First-principles data

monoclinic ordered Ta₀.₅Nb₀.₅Mo (P2/m); PBEsol; volume: 16.3 Å³ per atom
monoclinic PbSi₅Ge₅C (Cm); LAK; mean electron mass: 0.10 electron masses
SnSi3 (P3m1), +1.6% uniaxial strain along [11-20]; PBEsol; calculated band gap: 0.00 eV
orthorhombic ordered Nb₀.₅Ta₀.₅Si (Pmm2); r2SCAN (remark: doubtful: it includes the strain energy of another functional's geometry); energy of formation: -0.29 eV per atom
hexagonal-diamond germanium, +0.5% [112̄0] uniaxial strain; LDA; volume: 21.9 Å³ per atom [experimental value: unstrained Ge (Fd-3m): volume = 22.64 Å³/atom (298 K, diffraction)]
Ba2AlTaO6 (P4/mmm), +2% biaxial strain in the (001) plane; RPBE (remark: doubtful); hole mass (harmonic mean over directions): 1.396 m_e
cubic SrTaO₃; r2SCAN; calculated band gap: 0.00 eV
ScPb2TaO6 (Amm2), +1.2% biaxial strain in the (010) plane; SevenNet-l3i5 (machine-learned potential) (remark: without LO-TO splitting); top optical phonon: 685 cm⁻¹ [experimental value: unstrained ScPb2TaO6 (Fm-3m): highest zone-centre phonon = 830 cm⁻¹ (Raman scattering)]
trigonal titanium tin sulfide TiSn₂S₆ (P3̄m1); PBE+D3(BJ); energy of formation: -0.79 eV per atom
Ba3LaCrO6 (R-3c); PBE+U; energy of formation: -3.06 eV per atom
Mo4SeS (P3m1); rev-vdW-DF2; energy of formation: 0.07 eV per atom
monoclinic PbSi₂CGe₂ (Cm); PBE; energy of formation: 0.33 eV per atom